Calculated properties

| Compound | Space group | System | Method | Remark | Result | measured |
|---|---|---|---|---|---|---|
| magnetite (Fe3O4) | Fd-3m | under an applied pressure of 5 GPa | CHGNet 0.3.0 (machine-learned potential) | - | volume 11 Å^3/atom | Fe3O4 (Fd-3m) at ambient pressure: volume = 10.60 Å³/atom (298 K, diffraction) |
| IrCdLiH6 | F-43m | - | BLYP+D3(BJ)+SOC | without LO-TO splitting | highest phonon wavenumber at q = 0 (without LO–TO splitting) 2130 cm^-1 | - |